Within r2SCAN, the (110) surface of Mn2BeSi3 (P4mm) (no spin) is found to have a work function of 4.4 eV.
The (100) facet of Bi2CdHgLi2 (P21/m, no. 11) was studied in r2SCAN+D4, where its work function equals 3.8 eV.
The (106) surface of Ta3W (P4/mmm) was studied in r2SCAN, where its work function equals 4.9 eV.
Experiment gives FeSi2 (Cmce) a work function of 4.7 eV (film, ultraviolet photoelectron spectroscopy). Within r2SCAN, the (011) surface of FeSi2 (Pnma) (no spin) is found to have a work function of 4.9 eV.
The (100) surface of CrThS3 (Pnma) was studied in r2SCAN+rVV10, where its work function equals 4.8 eV.
Within r2SCAN, the (130) facet of B3CoTiW2 (Cmcm, no. 63) (spin-unpolarized) is found to have a work function of 4.8 eV.
The (331) facet of Co3Zn (Fm-3m, no. 225) was studied in r2SCAN, where its work function equals 4.7 eV.
The (11-26) surface of Zr3O (R-3c) was studied in r2SCAN, where its work function equals 3.2 eV.
Within r2SCAN, the (10-1) surface of Fe7As17 (C2/m) is found to have a work function of 4.9 eV.
Within r2SCAN, the (123) surface of Pd6CuCd5 (Immm) is found to have a work function of 4.5 eV.
The (411) facet of Al4Fe5 (I4/mmm, no. 139) was studied in r2SCAN, where its work function equals 4.5 eV.
Within r2SCAN, the (001) facet of B2BeMn5 (I4/mcm, no. 140) is found to have a work function of 4.8 eV.
Within r2SCAN, the (210) facet of MnSiTi (Pnma, no. 62) is found to have a work function of 4.6 eV.
The (01-12) facet of lithium superoxide (R-3m, no. 166) was studied in r2SCAN, where its work function equals 4.7 eV.
Within r2SCAN, the (310) facet of Cr3Si-type Nb3Si is found to have a work function of 4.0 eV.
The (041) surface of YAlB4 (Pbam) was studied in r2SCAN, where its work function equals 3.9 eV.
Within r2SCAN, the (101) facet of O6RuSb2 (P42/mnm, no. 136) is found to have a work function of 4.7 eV.
Within r2SCAN, the (01-18) facet of GdLa4O7 (R-3m, no. 166) is found to have a work function of 2.2 eV.
The (100) facet of Co3GaMn2 (Cmmm, no. 65) was studied in r2SCAN, where its work function equals 4.5 eV.
Within PBEsol, the (211) facet of Ga3Ni5Sc8 (Pm-3m, no. 221) (spin-unpolarized) is found to have a work function of 3.5 eV.
The (02-21) facet of Ir9MnMo2 (R-3m, no. 166) was studied in r2SCAN+rVV10, where its work function equals 5.2 eV.
Within r2SCAN, the (10-10) surface of Fe3As (P63/mmc) is found to have a work function of 4.5 eV.
The (01-1) surface of TiNb4Te2S6 (P-1) was studied in r2SCAN, where its work function equals 4.8 eV.
Within r2SCAN, the (001) facet of BaN4Ti3 (P4/nmm, no. 129) is found to have a work function of 2.2 eV.
The (130) surface of Ti4BN2 (Cmcm) was studied in r2SCAN, where its work function equals 3.8 eV.
The (10-10) facet of N7Si4SrTi (P63mc, no. 186) was studied in r2SCAN, where its work function equals 5.0 eV.
The (100) facet of GaMn2Na2Te5 (C2, no. 5) was studied in r2SCAN, where its work function equals 5.1 eV.
The (20-21) facet of B6Be2Nb3Ti (P6/mmm, no. 191) was studied in r2SCAN, where its work function equals 4.5 eV.
The (0001) facet of hexagonal Ge3Mn5 (P63/mcm, no. 193) was studied in PBEsol, where its work function equals 3.9 eV.
Within r2SCAN, the (131) surface of MnFe2 (Cmcm) is found to have a work function of 4.0 eV.
The (110) facet of CoEr4Mg (F-43m, no. 216) (spin-unpolarized) was studied in r2SCAN, where its work function equals 3.4 eV.
Within r2SCAN, the (211) facet of Fe4ScSi2 (Pnnm, no. 58) is found to have a work function of 4.3 eV.